tetragonal ordered In0.5Al0.5P (P-4m2, no. 115), ε_[110] = +1%, uniaxial; GFN1-xTB (tight binding) (remark: without LO-TO splitting); maximum zone-center phonon frequency (no LO-TO splitting): 365 cm-1
rhombohedral ordered SnS0.5Se0.5 (R-3m, no. 166), biaxially strained by -0.5% in the (11-20) plane; PET-OMat-S (machine-learned potential) (remark: without LO-TO splitting); maximum zone-center phonon frequency (no LO-TO splitting): 171 cm-1
trigonal AgF2HLi2 (P-3m1, no. 164); GGA-PBEsol (remark: without LO-TO splitting); maximum zone-center phonon frequency (no LO-TO splitting): 973 cm-1
rhombohedral CHfMoSi (R3m, no. 160); PET-MAD-S 1.6 (machine-learned potential) (remark: without LO-TO splitting); maximum zone-center phonon frequency (no LO-TO splitting): 633 cm-1
Ba2AlTaO6 (Fm-3m); LDA (remark: without LO-TO splitting); maximum zone-center phonon frequency (no LO-TO splitting): 790 cm-1
tetragonal AlBSb2 (P-4m2, no. 115), ε_[110] = +1.2%, uniaxial; MACE-MPA-0 (machine-learned potential) (remark: without LO-TO splitting); maximum zone-center phonon frequency (no LO-TO splitting): 405 cm-1
tetragonal zinc aluminum selenide (I-4, no. 82); LDA (remark: without LO-TO splitting); maximum zone-center phonon frequency (no LO-TO splitting): 382 cm-1
rhombohedral tungsten disulfide, at 1.5 gigapascals; PBE+D3(BJ) (remark: without LO-TO splitting); maximum zone-center phonon frequency (no LO-TO splitting): 434 cm-1 [measured: WS2 (P63/mmc) at ambient pressure: highest zone-centre phonon 438.3 cm⁻¹ (powder, 300 K, infrared reflectance)]
monoclinic MgO6Zn5 (Cm, no. 8); rigid-ion Morse (force field) (remark: without LO-TO splitting); maximum zone-center phonon frequency (no LO-TO splitting): 678 cm-1
Hg2SSe (P3m1), on the lattice of Cd2SSe; GGA-PBEsol (remark: without LO-TO splitting); maximum zone-center phonon frequency (no LO-TO splitting): 255 cm-1
tetragonal AsLuPb2S6 (P4/mmm, no. 123); SevenNet-0 (machine-learned potential) (remark: without LO-TO splitting); maximum zone-center phonon frequency (no LO-TO splitting): 389 cm-1
In2AlGaSb3As (Amm2); PET-OMat-S+D3(BJ) (machine-learned potential) (remark: without LO-TO splitting); maximum zone-center phonon frequency (no LO-TO splitting): 300 cm-1
trigonal Ge2PbSi (P3m1, no. 156); PET-MAD-S 1.6 (machine-learned potential) (remark: without LO-TO splitting); maximum zone-center phonon frequency (no LO-TO splitting): 384 cm-1
trigonal ordered GaP0.25As0.5Sb0.25 (P3m1, no. 156); MACE-MPA-0+D3(BJ) (machine-learned potential) (remark: without LO-TO splitting); maximum zone-center phonon frequency (no LO-TO splitting): 362 cm-1
CsKH4SO5 (Cm); MACE-MPA-0 (machine-learned potential) (remark: without LO-TO splitting); maximum zone-center phonon frequency (no LO-TO splitting): 3206 cm-1
rhombohedral magnesium tin nitride (R3m, no. 160), same cell size and shape as MgGeN2; GGA-PBEsol (remark: without LO-TO splitting); maximum zone-center phonon frequency (no LO-TO splitting): 767 cm-1